Computed values

- Nb2Zr2CN3 (R-3m): PET-MAD-S 1.6 (machine-learned potential) c44 165.9 GPa, ν (Hill average) 0.271, polycrystalline P-wave velocity 7.517 km s⁻¹, shear sound speed (polycrystalline) 4.215 km s⁻¹, ΘD (elastic) 615.4 K
- Sb₅Se₄ (I4/m): DFT (r2SCAN) near-Fermi-level density of states (DOS, window half-width ≈ 0.2 eV) 0.324 states/eV per atom
- ordered NaBr₀.₅I₀.₅ (P4/mmm): GW (G0W0 from PBEsol) theoretical energy band gap 6.1 eV
- YMnNiP₂ (I-4m2): hybrid DFT (HSE06) (remark: doubtful: it includes the strain energy of another functional's geometry) formation energy from the elements -0.7 eV per atom
- CdVO₃ (I4/mcm): DFT (PBEsol) near-Fermi-level density of states (DOS, window half-width ≈ 0.2 eV) 0.415 states/eV per atom, electron spin polarization in an energy window around EF 7.60 %, maximum atom-resolved spin moment 0.139 Bohr magnetons
- Ti₂ReS₃Se₃ (Cm), with the lattice vectors of Hf₂ReS₃Se₃: rVV10 theoretical energy band gap 0.0 eV
- Cu₄P₆N₁₂O (I-43m): BEEF-vdW cell volume per atom 11 Å³/atom
- NaCuSe (Cmme), (001) in-plane biaxial strain of +1%: DFT (PBEsol) median optical transition energy 4.548 eV, elastic strain energy 0.338 meV per atom, average of the two in-plane principal stresses (tension taken as positive) 0.209 GPa
- ordered Mg₀.₅Cd₀.₂₅Hg₀.₂₅Te (I-4), (001) biaxial strain, ε∥ = +3%, ε⊥ = 0: DFT (PBEsol) hole eff. mass (directional harmonic avg.) 0.230 m0, elastic strain energy 14.26 meV per atom, average of the two in-plane principal stresses (tension taken as positive) 2.160 GPa
- marcasite-type NiAs₂, (001) biaxial strain, ε∥ = +2.25%, ε⊥ = 0: r2SCAN+rVV10 near-Fermi-level density of states (DOS, window half-width ≈ 0.2 eV) 0.394 states/eV per atom, elastic strain energy 13.88 meV per atom, average of the two in-plane principal stresses (tension taken as positive) 5.885 GPa
- L10 NiFe, uniaxial strain ∥ [100]: -1.5%: DFT (LDA) (remark: not the ground state) magnetic moment per atom 0.0 μB per atom; vs lab value: unstrained NiFe (alloy, Fm-3m): saturation moment per atom = 1.64 μB (magnetic induction)
- In₃Al₃P₄As₂ (P3m1): hybrid DFT (HSE06) theoretical min. direct gap 1.786 eV
- ordered Mg₀.₂₅Hg₀.₇₅S (R3m), (0001) in-plane biaxial strain of +2.4%: M06-SX theoretical energy band gap 1.0 eV
- BaVF₆ (R-3): GAM (remark: doubtful) magnetic moment per atom 0.1 μB per atom
- MgSc5Mn3Ni3 (Imm2): DFT (r2SCAN) magnetic moment per atom 1.1 μB per atom
- K₂BaTa₂O₇ (I4/mmm), with the lattice vectors of K₂SrTa₂O₇: HLE17 hole eff. mass (directional harmonic avg.) 1.993 m0
- C₁₈H₁₈Br₂N₂O₂ (P-1), external pressure of 2 GPa: mTASK hole eff. mass (directional harmonic avg.) 2.321 m0
- ordered CdSe₀.₅Te₀.₅ (P3m1), +3% [0001]/[11-20] shear strain: DFT (PBEsol) elastic strain energy 1.025 meV per atom, shear stress τ 0.352 GPa
- PdNiSn (P-62m): MACE-MPA-0 (machine-learned potential) softest optical mode frequency at q = 0 (negative if unstable) 68.09 cm-1
- ZnSnBi₂ (Pmmn), uniaxial strain ∥ [001]: +2%: DFT (r2SCAN) near-Fermi-level density of states (DOS, window half-width ≈ 0.2 eV) 0.464 states/eV per atom, elastic strain energy 1.473 meV per atom, σ_uniaxial (tensile > 0) 0.672 GPa
- NbMo3Co3 (P-6m2), -2.25% uniaxial strain along [11-20]: DFT (r2SCAN) near-Fermi-level density of states (DOS, window half-width ≈ 0.2 eV) 0.892 states/eV per atom, elastic strain energy 7.782 meV per atom, σ_uniaxial (tensile > 0) -8.733 GPa
- In₇P₆Sb (Cm): PET-OMAD-S (machine-learned potential) VRH shear modulus G 28.37 GPa, Hill-averaged Young's modulus 73.57 GPa, ν (Hill average) 0.296, hardness (Vickers, empirical estimate) 4.284 GPa, polycrystalline P-wave velocity 4.443 km s⁻¹, shear sound speed (polycrystalline) 2.389 km s⁻¹
- Ni₄ZnO₈ (R-3m): DFT (r2SCAN) cell volume per atom 10 Å³/atom
- InGa₂Sc₃N₆ (Amm2), (001) in-plane biaxial strain of +1%: PET-MAD-S 1.6 (machine-learned potential) cell volume per atom 13 Å³/atom
- ordered CsRbCuP₀.₅As₀.₅ (Pm): DFT (r2SCAN) hole eff. mass (directional harmonic avg.) 1.166 m0
- LaAu₄Ag (F-43m): PBEsol+SOC near-Fermi-level density of states (DOS, window half-width ≈ 0.2 eV) 0.512 states/eV per atom
- Sr₂UNiO₆ (Fm-3m): DFT (PBEsol) formation energy from the elements -2.6 eV per atom
- Co₂Pb₃ (P-3m1): DFT (PBEsol) magnetic moment per atom 0.1 μB per atom
- CSe₂ (P4₂/mnm): optB86b-vdW c33 8.53 GPa, c44 3.14 GPa, ν (Hill average) 0.350
- Ag₂PdO₂ (Immm), (010) in-plane biaxial strain of +2%: DFT (r2SCAN) softest optical mode frequency at q = 0 (negative if unstable) 36.82 cm-1
- HfSn₂SSe₅ (P3m1), uniaxial strain ∥ [1-100]: +0.75%: HSE06+D3 average strain perpendicular to the loading direction -0.185 %
- Fe2Ga3 (P-3m1): PBEsol+SOC theoretical energy band gap 0.0 eV